r2SCAN gives RbAsTe2 in R-3m, rhombohedral a formation energy of -0.45 eV/atom.
r2SCAN gives zinc-blende lithium fluoride in F-43m, cubic a density of 2.18 g/cm³, an energy above competing phases of 44 meV/atom and a cohesive energy of 4.36 eV/atom. When LiF (Fm-3m) is measured, the cohesive energy is 849 kJ/mol, or 4.4 eV per atom (298 K, enthalpy of atomization at 25 C). When LiF (cubic, Fm-3m) is measured, the density is 2.64 g/cm³ (298 K).
PBEsol predicts that ScAuGe in P63mc, hexagonal has a resistivity at 300 K of 53.1 μΩ cm. Experiment gives it a resistivity of 60 μΩ cm (polycrystal, 300 K).
r2SCAN+rVV10 predicts that CdSb8As in R3m, rhombohedral has a width of the hyperbolic range of photon energy of 0.00 eV, a chroma C* of 1, a lightness L* of 90, a redness a* of 0.00, a yellowness b* of 1 and a least plasma energy over polarisations of 2.38 eV.
r2SCAN gives TaZn3 in Pm-3m, cubic a volume of 14.7 Å³/atom.
r2SCAN predicts that NaSn in I213, cubic has a volume of 26.3 Å³/atom. In experiments on NaSn (I41/acd), the volume is 29.73 Å³/atom (diffraction).
r2SCAN predicts that LiNdTi2O6 in R3 has an electronic permittivity of 5.44, a lowest optical vibration at Γ of 102 cm⁻¹, a highest vibration at Γ, with the longitudinal shift of 831 cm⁻¹ and a mean frequency of the polar vibrations of 154 cm⁻¹.
r2SCAN predicts that KTaWO6 in R3m, rhombohedral has a magnetic moment of 0.00 μB/atom.
LAK predicts that RaSrSi in Pnma, orthorhombic has a computed band gap of 0.37 eV.
PBEsol, from the optical spectrum predicts that NiGeSe in F-43m, cubic (wavelength: 633, thickness: 10) has a plasma energy of the free electrons of 2.00 eV.
PBE gives Y3Os2Ge3 in Cmcm, orthorhombic a lowest plasma frequency of any direction of 1.73 eV, a highest plasma frequency of any direction of 2.56 eV, a root-mean-square Fermi velocity of 2.88 10⁵ m/s, a resistivity times mean free path of 35.5 10⁻¹⁶ Ω m², a resistivity times mean free path, along the best axis of 24.3 10⁻¹⁶ Ω m² and a resistivity times mean free path, along the worst axis of 47.1 10⁻¹⁶ Ω m².
r2SCAN, averaged at 300 K predicts that CuGeBO4 in I-4 has a mean hole mass of 10.69 mₑ.